First-principles data

Within PET-OMat-S (machine-learned potential), CdZr<sub>2</sub>C (No. 194) is found to have a volume of 18.5 Å³/atom.
NaFeF3 (Cmcm) was studied in GGA-PBEsol, where its volume equals 11.4 Å³/atom. Experimentally, it has a volume of 11.95 Å³/atom (300 K, diffraction).
Within r²SCAN, CdAsP (I212121) is found to have a volume of 23.9 Å³/atom.
CoAg<sub>4</sub> (No. 72) (uniaxial [100] strain of -0.75%) was studied in GGA-PBEsol, where its volume equals 15.8 Å³/atom.